Simulation summary

monoclinic HfMnAu4 (C2/m) by r2SCAN meta-GGA => lattice constant a 9.350 Å, lattice constant b 3.519 Å, lattice constant c 6.933 Å, density 15.97 g/cm³, mean distance to the nearest neighbour 2.835 Å, β of the conventional cell 111.4 °
orthorhombic CaO2 (calcium dioxide) (Immm), P = 5 GPa by r2SCAN meta-GGA => lattice constant a 3.964 Å, lattice constant b 4.102 Å, lattice constant c 4.521 Å, density 3.256 g/cm³, mean distance to the nearest neighbour 1.787 Å, shortest distance from Ca to its first shell of neighbours 2.372 Å [expt.: CaO2 (I4/mmm) at ambient pressure: density 3.23 g/cm³]
orthorhombic InS (indium(II) sulfide) (Pnnm) by r2SCAN meta-GGA => lattice constant a 4.696 Å, lattice constant b 10.67 Å, lattice constant c 3.964 Å, density 4.911 g/cm³, mean distance to the nearest neighbour 2.525 Å, shortest distance from S to its first shell of neighbours 2.525 Å [expt.: a = 4.451, b = 10.65, c = 3.946 Å (orthorhombic, single crystal, 275 K, single-crystal X-ray diffraction, on the paper's own axes), density 5.18 g/cm³]
tetragonal TiCo2Pt (P4/mmm), under biaxial strain of -2.25% in the (001) plane by r2SCAN meta-GGA (remark: doubtful) => lattice constant a 3.610 Å, lattice constant c 3.880 Å, density 11.85 g/cm³, mean distance to the nearest neighbour 2.553 Å, shortest distance from Co to its first shell of neighbours 2.553 Å, longest distance from Co to its first shell of neighbours 2.650 Å